According to HSE06, Al2Ga4PAs5 (space group Pmm2) has a highest Gamma-point phonon wavenumber of the calculated cell of 414.9 cm-1.
According to r²SCAN+D3(BJ), Ba₄BiSbO₈ (space group No. 65) has a softest optical mode frequency at q = 0 (negative if unstable) of -83.46 cm-1, an average ε∞ of 4.453 and a zero-frequency electronic refractive index (directional average) of 2.110.
According to rVV10, HfZrS₂Te₂ (space group No. 164) ((0001) biaxial strain, ε∥ = +1.5%, ε⊥ = 0) has a N(E) within ~0.2 eV of EF of 0.341 states/eV per atom and a ⟨σ∥⟩ (tension positive) of 1.748 GPa.
According to revPBE0, ZrSi₂O₆ (space group No. 162) (lattice fixed to that of ZrGe₂O₆) has a calculated direct gap Eg,dir of 5.856 eV.
According to SevenNet-l3i5 (machine-learned potential), SrPbC₄N₄S₄ (space group No. 5) (lattice fixed to that of BaPbC₄N₄S₄) (remark: without LO-TO splitting) has a highest-frequency Γ mode without LO–TO splitting of 2069 cm-1.
According to r²SCAN, HfPtNiZn (space group No. 216) (under biaxial strain of -1% in the (111) plane) (remark: without LO-TO splitting) has a highest-frequency Γ mode without LO–TO splitting of 176 cm-1.
According to PET-OMat-S (machine-learned potential), Ti₂CuGe (space group No. 123) (under biaxial strain of +0.5% in the (001) plane) has a strain energy Es of 0.245 meV per atom and a ⟨σ∥⟩ (tension positive) of 0.514 GPa.
According to HSE06, Ca₃Sn₂PbTe₆ (space group No. 12) (under biaxial strain of +1% in the (001) plane) has a unit cell dimension a of 14.47 Å, a b of 6.463 Å, a c of 9.000 Å, a density of 5.535 g/cc, an average nearest-neighbor distance ⟨dNN⟩ of 3.186 Å and a min. Te–1NN distance of 3.158 Å.
At the HSE06 level, MgMnPt₂ (space group No. 47) shows a calculated band-gap energy of 0.00 eV.
According to r²SCAN, Sc2SiSe (space group R-3m) has a volume of 20.7 Å³ per atom.
According to PBEsol, CaZn3In (space group I4mm) (on the lattice of BaZn3In) has an average nearest-neighbor distance ⟨dNN⟩ of 2.763 Å and a mean bond length between the Ca site and its 18 nearest neighbours of 3.595 Å.
At the vdW-DF-C09 level, PtSBr₂ (space group No. 11) shows a calculated band-gap energy of 0.93 eV.
According to r²SCAN, RhPt5 (space group C2/m) (+2.4% uniaxial strain along [100]) has a unit cell dimension a of 12.37 Å, a b of 2.745 Å, a c of 5.501 Å, a density of 19.74 g/cc, an average nearest-neighbor distance ⟨dNN⟩ of 2.731 Å and a min. Pt–1NN distance of 2.724 Å.
At the PET-OMat-S+D3(BJ) (machine-learned potential) level, ordered Mg₀.₂₅Hg₀.₇₅S (space group No. 121) shows a C44 of 25.63 GPa, a Voigt-Reuss-Hill Poisson ratio ν_VRH of 0.362, an aggregate compressional wave velocity VP of 3.568 km s⁻¹, a transverse acoustic velocity vT in polycrystalline form of 1.658 km s⁻¹ and a ΘD (elastic) of 190.3 K.
At the PBEsol level, LaAg2 (space group I4/mmm) shows a C13 of 69.35 GPa, a C33 of 105.6 GPa, a C44 of 29.65 GPa, a ħω_p (directional average) of 4.735 eV, an ωp (basal plane) of 5.059 eV and a c-axis Drude plasma frequency of 4.009 eV.
At the HSE06 level, Ti4MoWAl6 (space group C2/m) shows a compression modulus of 143 GPa.
At the PET-MAD-S 1.6 (machine-learned potential) level, MgGa₂SiN₄ (space group No. 121) (under biaxial strain of +3% in the (001) plane) shows a directionally averaged lattice thermal conductivity κL at 300 K of 61.91 W/m-K, a κph(300 K) perpendicular to the c axis of 64.84 W/m-K, a lattice contribution to the c-axis thermal conductivity at 300 K of 56.04 W/m-K and an isotopically pure lattice thermal conductivity κ_pure at 300 K, averaged over x, y and z of 65.68 W/m-K.
At the PBEsol level, K₂ScBiTe₄ (space group No. 10) shows a volume of 33.8 Å³ per atom.
Measurements on TiSi (Pnma) find a resistivity of 60 μΩ cm (300 K). According to PBEsol, FeB-type titanium monosilicide (space group No. 62) has a resistivity ρ at 300 K of 19.6 uOhm cm.
At the r²SCAN level, Y₄Hf₃ZrP₄ (space group No. 12) shows a volume of 20.7 Å³ per atom.
At the Stillinger-Weber (force field) level, Cd₅HgSe₄Te₂ (space group No. 156) (uniaxially strained by +3% along [112̄0]) shows a strain energy Es of 5.209 meV per atom and a uniaxial normal stress (compression negative) of 1.877 GPa.
At the r²SCAN level, K₂UO₄ (potassium uranate) (space group No. 139) (remark: without LO-TO splitting) shows a highest-frequency Γ mode without LO–TO splitting of 689 cm-1.
According to HSE06, Ag₅In (space group No. 155) has a formation enthalpy of -0.06 eV per atom.
According to PET-OMAD-S (machine-learned potential), BaGeS₂ (space group No. 6) has a formation enthalpy of -1.23 eV per atom.